Computed values

TbNi₂P₂ (space group I4/mmm) by DFT-PBEsol => a 3.804 Å, lattice parameter c 9.389 Å, crystal density 8.270 g/cm3, average distance from each atom to its closest neighbor 2.382 Å, minimum nearest-neighbour distance 2.246 Å [measured: a = 3.869, c = 9.361 Å]
HfCo₂Ga (space group P4/mmm), cobalt-site aluminum, substitution level 1/16 by DFT-r2SCAN => a 4.034 Å, lattice parameter c 3.346 Å, average nearest-neighbor distance at the 12-coordinate dopant site 2.741 Å, ΔV_atom/V_atom 1.686 %
La₂Sc₄Ge₃O₂ (space group I4/mmm), oxygen-site selenium, substitution level 1/6 by DFT-r2SCAN => a 4.421 Å, lattice parameter c 23.63 Å, average nearest-neighbor distance at the 4-coordinate dopant site 2.445 Å, ΔV_atom/V_atom 3.765 %
rock-salt CrN (space group Fm-3m), Pd substituting for Cr, 1 in 16 by DFT-PBEsol (remark: not the ground state) => a 4.087 Å, average nearest-neighbor distance at the 6-coordinate dopant site 2.141 Å
Nb₃Pd, (010) slab, slab thickness ca. 9 Å, Miller indices {110} referred to the underlying cubic lattice by DFT-PBEsol => a 3.394 Å, lattice constant b 8.989 Å, average distance from each atom to its closest neighbor 2.722 Å, thickness excluding van der Waals radii 6.568 Å
Sc₃AgAl₃Ge₂ (space group P31m) by DFT-r2SCAN => a 6.757 Å, lattice parameter c 4.086 Å
Fe4Ir2GaGe (space group P-4m2) by DFT-PBEsol => a 4.136 Å, lattice parameter c 5.846 Å
thortveitite-type indium germanate (space group C2/m), germanium-site lithium, substitution level 1/6 by DFT-HSE06 => a 6.568 Å, lattice constant b 8.866 Å, lattice parameter c 5.060 Å, average nearest-neighbor distance at the 4-coordinate dopant site 1.840 Å, ΔV_atom/V_atom 0.984 %
Cu₃AsS₄ (space group P4̄3m) by DFT-r2SCAN => a 5.256 Å
KMgTlSiTe₄ (space group I222), magnesium-site silver, substitution level 1/4 by DFT-r2SCAN => a 7.133 Å, lattice constant b 8.469 Å, lattice parameter c 8.644 Å, average nearest-neighbor distance at the 4-coordinate dopant site 2.826 Å, ΔV_atom/V_atom -0.251 %
alpha-nickel molybdate, nickel-site chromium (site 2 of 2), substitution level 1/4 by DFT-r2SCAN => a 9.503 Å, lattice constant b 8.698 Å, lattice parameter c 7.697 Å, average nearest-neighbor distance at the 6-coordinate dopant site 1.979 Å, ΔV_atom/V_atom -0.399 %
Ti₂MnF₉ (space group P3̄m1), titanium-site zirconium, 16.7% Zr doping by DFT-r2SCAN => a 5.629 Å, lattice parameter c 6.890 Å, average nearest-neighbor distance at the 6-coordinate dopant site 2.012 Å, ΔV_atom/V_atom 2.689 %
calcium metasilicate-walstromite, oxygen-site selenium (site 1 of 9), substitution level 1/36 by DFT-PBEsol => a 6.595 Å, lattice constant b 6.814 Å, lattice parameter c 9.446 Å, average nearest-neighbor distance at the doped site 2.144 Å, ΔV_atom/V_atom 3.277 %
Hf₄S₄SeTe₃ (space group P1), tellurium-site phosphorus (site 3 of 3), substitution level 1/6 by r2SCAN+D3(BJ) => a 3.710 Å, lattice constant b 6.454 Å, lattice parameter c 13.23 Å, average nearest-neighbor distance at the 3-coordinate dopant site 2.536 Å, ΔV_atom/V_atom -1.756 %
RbCrC₂O₆ (space group R3̄), carbon-site germanium, substitution level 1/8 by DFT-HSE06 => a 4.868 Å, lattice parameter c 19.40 Å, average nearest-neighbor distance at the 3-coordinate dopant site 1.696 Å, ΔV_atom/V_atom 2.988 %
barium zinc tungstate (space group Fm3̄m), tungsten-site vanadium, substitution level 1/4 by DFT-r2SCAN => a 8.103 Å, average nearest-neighbor distance at the 6-coordinate dopant site 1.899 Å, ΔV_atom/V_atom -1.233 %
HfTe5 (space group Cmcm), Na substituting for Hf, 1 in 6 by r2SCAN+rVV10 => a 4.014 Å, lattice constant b 15.05 Å, lattice parameter c 13.63 Å, average nearest-neighbor distance at the 8-coordinate dopant site 3.211 Å, ΔV_atom/V_atom 2.295 %
Rb₂Li₂ThO₄ (space group C2/m), oxygen-site sulfur (4-fold site), substitution level 1/16 by DFT-r2SCAN => a 13.06 Å, lattice constant b 3.640 Å, lattice parameter c 6.780 Å, average nearest-neighbor distance at the 4-coordinate dopant site 2.469 Å, ΔV_atom/V_atom 4.369 %
Mg4Au3Cu (space group R-3m), Ga substituting for Au (14-fold site), 1 in 12 by DFT-r2SCAN => a 4.576 Å, lattice parameter c 22.50 Å, average nearest-neighbor distance at the 14-coordinate dopant site 2.994 Å, ΔV_atom/V_atom 0.244 %
Pt5ZnAl2 (space group Cmmm) by DFT-r2SCAN => a 7.352 Å, lattice constant b 7.986 Å, lattice parameter c 3.952 Å, crystal density 15.67 g/cm3, average distance from each atom to its closest neighbor 2.635 Å, average distance between Zn and its 12 nearest neighbours 2.742 Å
L12 FePd3 (space group Pm-3m), Rh substituting for Fe, 1 in 8 by DFT-PBEsol => a 3.831 Å, average nearest-neighbor distance at the 12-coordinate dopant site 2.728 Å, ΔV_atom/V_atom 0.391 %
MgVO₃ (space group Cmcm), vanadium-site arsenic, substitution level 1/6 by DFT-r2SCAN => a 5.258 Å, lattice constant b 10.08 Å, lattice parameter c 5.292 Å, average nearest-neighbor distance at the doped site 1.671 Å, ΔV_atom/V_atom 1.123 %
MoNi2Si2 (space group P4/mbm) by DFT-r2SCAN => a 6.733 Å, lattice parameter c 2.611 Å
NbRh3 (space group Pm-3m), Sn substituting for Nb, 25% Sn by DFT-r2SCAN => a 3.880 Å, average nearest-neighbor distance at the 12-coordinate dopant site 2.777 Å, ΔV_atom/V_atom 1.102 %
SnBiSe (space group P3m1), bismuth-site lead (next to 3 Bi and 3 Se), substitution level 1/8 by r2SCAN+rVV10 => a 4.290 Å, lattice parameter c 11.20 Å, average nearest-neighbor distance at the 6-coordinate dopant site 3.170 Å, ΔV_atom/V_atom -1.387 %
SnGe3Si2N8 (space group R-3m), Sb substituting for Si, 1 in 4 by DFT-r2SCAN => a 5.860 Å, lattice parameter c 14.70 Å, average nearest-neighbor distance at the 4-coordinate dopant site 2.077 Å, ΔV_atom/V_atom 5.513 %
Sc2Ag3 (space group I4/mmm) by DFT-r2SCAN => a 3.496 Å, lattice parameter c 15.67 Å
SrAgSBr (space group P4/nmm) by DFT-HSE06 => a 5.090 Å, lattice parameter c 8.081 Å, crystal density 4.877 g/cm3, average distance from each atom to its closest neighbor 2.871 Å, average distance between S and its 4 nearest neighbours 2.663 Å
Cu2ZnSiS2Se2 (space group C2), Cl substituting for S, 25% Cl by DFT-PBEsol => a 12.38 Å, lattice constant b 5.275 Å, lattice parameter c 5.459 Å, average nearest-neighbor distance at the 4-coordinate dopant site 2.472 Å, ΔV_atom/V_atom 3.102 %
Ba3In2O5Se (space group P4/mmm), P substituting for Se, 1 in 4 by DFT-r2SCAN => a 4.223 Å, lattice parameter c 11.73 Å, average nearest-neighbor distance at the 22-coordinate dopant site 3.877 Å, ΔV_atom/V_atom 0.192 %
Y₃Pd₂Ga (space group P4/mmm) by DFT-r2SCAN => a 3.507 Å, lattice parameter c 10.70 Å, crystal density 6.933 g/cm3, average distance from each atom to its closest neighbor 3.033 Å, average distance between Ga and its 14 nearest neighbours 3.282 Å
Sr₃CaRu₂O₉ (space group P2₁/c) by DFT-r2SCAN (remark: not the ground state) => a 14.03 Å, lattice constant b 5.720 Å, lattice parameter c 9.870 Å, β (conventional cell) 90.02 degrees [measured: a = 17.154, b = 5.689, c = 9.863 Å (powder, diffraction, on the paper's own axes)]